Simulation summary

Q: What does PBE give for a (0001) slab of rhombohedral yttrium oxide in R-3c (12.7 Å thin film)?
A: The electron affinity is 1.23 eV.
Measurements on Y2O3 (Ia-3) find an electron affinity of 1.84 eV.

Task: estimate the PBEsol result for the (010) surface of FeAsS in P21/c (11.2 Å film) (remark: doubtful).
Answer: electron affinity 4.75 eV

Task: estimate the PBEsol result for the (010) surface of SnSi3 in Fmm2 (4.8 Å film, hydrogen-capped).
Answer: electron affinity 3.99 eV

Task: estimate the LDA result for a 2D slab of rhombohedral ordered GaSe0.5S0.5 in R3m (3L) (remark: doubtful).
Answer: electron affinity 4.87 eV

Q: What does r2SCAN+D3(BJ)-ATM give for a (110) slab of tetragonal BSbO4 in I41/amd (6.7 Å thin film)?
A: The electron affinity is 6.34 eV.

Q: What does PBE give for a (11-20) slab of rhombohedral PbCdSSe in R3m (8.0 Å thin film)?
A: The electron affinity is 3.32 eV.

Q: What does r2SCAN give for a (11-20) slab of R8 germanium in R-3 (7.5 Å thick hydrogen-passivated film)?
A: The electron affinity is 3.60 eV.

Q: What does HSE06@PBE give for a (001) slab of monoclinic ordered Ge0.5Si0.5O2 in P21 (21.4 Å thin film)?
A: The electron affinity is 5.05 eV.

Task: estimate the LDA result for a 2D slab of monoclinic tungsten sulfoselenide in C2/m (3L).
Answer: electron affinity 4.18 eV

Task: estimate the HSE06@PBE result for a (11-20) slab of rhombohedral BiAlO3 (10.8 Å thin film).
Answer: electron affinity 3.12 eV

Q: What does HSE06@PBE give for a (100)-oriented film of Ga2Al2P3Cl3 (thickness ≈ 10 Å, indices referred to the ordered cell)?
A: The electron affinity is 3.89 eV.

Q: What does r2SCAN give for a (001) slab of monoclinic hafnium oxide (13.2 Å thin film)?
A: The electron affinity is 3.09 eV.
Experiment gives HfO2 (phase not stated) an electron affinity of 2.7 eV.

Q: What does r2SCAN give for a sheet of epsilon-InSe in P-6m2 (3 layers)?
A: The electron affinity is 4.59 eV.
As measured, InSe (layered, R3m) has an electron affinity of 4.45 eV (few layers).

Q: What does PBEsol give for a (001) slab of tetragonal scheelite bismuth vanadate in I41/a (11.6 Å thin film)?
A: The electron affinity is 5.06 eV.

Task: estimate the HSEsol result for a (010) slab of monoclinic ordered Cd0.6Zn0.4S in Cm (6.0 Å thin film).
Answer: electron affinity 3.71 eV

Q: What does PBEsol give for the (10-10) surface of ScNbC2 in R-3m (3.7 Å film)?
A: The electron affinity is 3.44 eV.

Q: What does PBE give for a (010) slab of orthorhombic Ga3PSb2 in Imm2 (12.7 Å thin film)?
A: The electron affinity is 4.27 eV.

Task: estimate the PBE+D3(BJ) result for a 2D slab of CdI2-type platinum diselenide (1 monolayer).
Answer: electron affinity 4.30 eV

Q: What does revPBE give for the (110) surface of zinc-blende GaSb in F-43m (6.6 Å film)?
A: The electron affinity is 4.35 eV.
Experiment gives it an electron affinity of 4.06 eV (single crystal, (110) face, photoelectric threshold minus gap).

Task: estimate the HSE06@PBE result for a (11-20) slab of trigonal GaBP2 in P3m1 (7.1 Å thin film).
Answer: electron affinity 3.90 eV

Q: What does HSE06@PBE give for a (11-20) slab of trigonal MgZnSSe in P3m1 (4.1 Å thin film)?
A: The electron affinity is 3.01 eV.

Task: estimate the PBE result for a (11-20) slab of trigonal ordered Ga0.5Al0.5Sb in P3m1 (6.6 Å thin film).
Answer: electron affinity 4.50 eV

Q: What does PBEsol give for a (100) slab of tetragonal SnSi2 in I41/amd (6.1 Å thick hydrogen-passivated film)?
A: The electron affinity is 3.67 eV.

Task: estimate the LAK result for a (11-20) slab of trigonal magnesium phosphide in P-3m1 (6.2 Å thin film).
Answer: electron affinity 3.54 eV

Task: estimate the PBE0@PBE result for the (100) surface of ZrO2 in P42/nmc (7.2 Å film).
Answer: electron affinity 1.36 eV
As measured, ZrO2 (phase not stated) has an electron affinity of 2.5 eV.

Task: estimate the HSE06@PBE result for a 2D slab of monoclinic ordered InSe0.75S0.25 in Cm (1 monolayer) (remark: doubtful).
Answer: electron affinity 4.12 eV

Task: estimate the r2SCAN+rVV10+SOC result for a 2D slab of monoclinic SnPtS4 in P2/m (3L).
Answer: electron affinity 4.98 eV

Q: What does PBE give for a 2D slab of Sb4SSe2Te3 (remark: doubtful)?
A: The electron affinity is 4.58 eV.

Q: What does PBE+D3 give for a 2D slab of 4H-tin disulfide (1 monolayer)?
A: The electron affinity is 5.14 eV.
As measured, SnS2 (P-3m1) has an electron affinity of 4.16 eV (single crystal, 300 K, slight surface contamination, possible band bending, XPS and IPES).

Task: estimate the PBEsol result for a (11-20) slab of hexagonal Ca3S2Se in P-6m2 (10.0 Å thin film).
Answer: electron affinity 2.47 eV

Q: What does LDA give for a sheet of InTe in P63/mmc (2 layers)?
A: The electron affinity is 4.06 eV.

Task: estimate the revPBE result for a (110) slab of zinc-blende cadmium telluride in F-43m (9.4 Å thin film).
Answer: electron affinity 3.69 eV
As measured, CdTe (zinc blende, F-43m) has an electron affinity of 4.3 eV.